Computed values

Compound, Symmetry, Case, Theory, Result, experiment
Ba1 O5 Sm2 Zn1, "Pnma, orthorhombic", -, LDA, lattice parameter a 12.352 Å; unit-cell parameter b 5.715 Å; c lattice constant 7.080 Å, "a = 12.575, b = 5.804, c = 7.198 Å (diffraction, on the paper's own axes)"
stannite Cu2ZnGeSe4, "I-42m, tetragonal", -, HSE06+D3, lattice parameter a 5.515 Å; c lattice constant 11.099 Å, "a = 5.61 Å (reported as stannite, Cu/Zn disorder likely, X-ray diffraction)"
zinc-blende InP, F-43m, -, "MACE-MPA-0 (a learned potential that was trained on PBE), at its own relaxed structure and not DFT's", volume 26.7 A^3/atom, volume = 25.03 Å³/atom (diffraction)
I6 Rb2 Te1, "Fm-3m, cubic", -, LDA, volume 39.7 A^3/atom, -
Li2MoO3(TeO3), P21/c, -, vdW-DF-cx, E_f -1.88 eV atom⁻¹, -
ZnAl2O4 spinel, -, -, HSEsol, NAC-corrected ω_max at Γ 850 cm-1, -
black orthorhombic CsPbI3, -, on the r2SCAN+rVV10 structure, G0W0 from r²SCAN, calculated energy gap 3.05 eV, -
galena (PbS), "Fm-3m, cubic", -, vdW-DF-cx, bulk modulus B 60 GPa, bulk modulus = 59.3 GPa (galena)